Simulation summary

Crystal, Symmetry, System, Theory, Remark, Result, measured
zirconium(IV) silicate (ZrSiO4), #186, -, PBEsol, -, formation energy -3.03 eV/atom, "ZrSiO4 (zircon, I41/amd): formation enthalpy -2033.4 kJ/mol"
ordered In0.5Al0.5Si, #123, -, SCAN, -, volume 18.4 Å³/atom, -
ZrAuMg4, #191, -, PBEsol, without LO-TO splitting, highest zone-center phonon frequency 322 cm-1, -
ZrNi2P2, #139, -, r2SCAN, -, formation energy -0.91 eV/atom, -
Au4Al3, I4/mmm, -, LDA, doubtful: it includes the strain energy of another functional's geometry, formation energy -0.41 eV/atom, -
SrCd2O3, #71, -, r²SCAN+D4, -, mean electron effective mass 0.24 m_e, -
33R-carborundum, -, biaxially strained by +1.5% in the (0001) plane, MEAM (force field), -, volume 10.6 Å³/atom, unstrained SiC (P3m1): volume 10.34 Å³/atom (diffraction)
YZrAg2, #38, -, PET-MAD-S 1.6 (machine-learned potential), -, formation energy -0.12 eV/atom, -
CaPdZn6, #123, -, LDA, -, formation energy -0.21 eV/atom, -
NaK2TlBr4, #65, -, r2SCAN, -, volume 33.8 Å³/atom, -
RuPtGaAl, #216, -, HISS, -, volume 13.5 Å³/atom, -
Ga4Al2N4SbP, #8, -, HSE06, -, volume 14.6 Å³/atom, -
Zr2CN4, P-3m1, -, vdW-DF, -, formation energy -1.33 eV/atom, -
K2PtF4Cl2, #139, -, optB88-vdW, -, mean electron effective mass 0.68 m_e, -
Nb2WCN2, #38, +3% [010]/[001] shear strain, PBEsol, -, density of states within about 0.2 eV of the Fermi level 0.180 states/eV per atom; energy relative to the unstrained cell 5.840 meV/atom; shear stress 6.001 GPa, -
Tl2SnHg2Te4, #12, -, HISS+SOC, -, theoretical smallest direct gap 1.095 eV; hole mass (harmonic mean over directions) 0.331 m_e, -
MgGa2Se3Te, P1, -, r2SCAN, -, lowest optical phonon at the zone centre (negative if imaginary) 70.68 cm⁻¹; mean electronic relative permittivity 6.297; long-wavelength refractive index (mean over directions) 2.509, -
LuSc3S4F4, #107, biaxially strained by +0.75% in the (110) plane, PBEsol, -, lowest optical phonon at the zone centre (negative if imaginary) 87.88 cm⁻¹, -
Tl2Cu6Se3S, Cm, -, HSE06, -, volume 20.0 Å³/atom, -
Ag2AsS3, #44, -, PBEsol, -, volume 21.5 Å³/atom, -
tetradymite-type Bi2Se2Te, -, biaxially strained by +1.5% in the (0001) plane, DD-r²SCANH, -, theoretical band gap 1.10 eV, "unstrained Bi2Se2Te (alloy, R-3m): band gap 0.25 eV (ARPES at 10-80 K)"
Li2PbBr4, #12, -, rev-vdW-DF2, -, mean electron effective mass 0.40 m_e, -
Ti4Al3, #191, -, PET-MAD-S 1.6 (machine-learned potential), -, elastic constant C44 84.12 GPa; Poisson's ratio (Hill average) 0.193; longitudinal speed of sound in a polycrystal 7.414 km/s; transverse speed of sound in a polycrystal 4.574 km/s; elastic Debye temperature 593.3 K, -
InAgAs2, P2/m, -, r²SCAN+SOC, -, volume 22.7 Å³/atom, -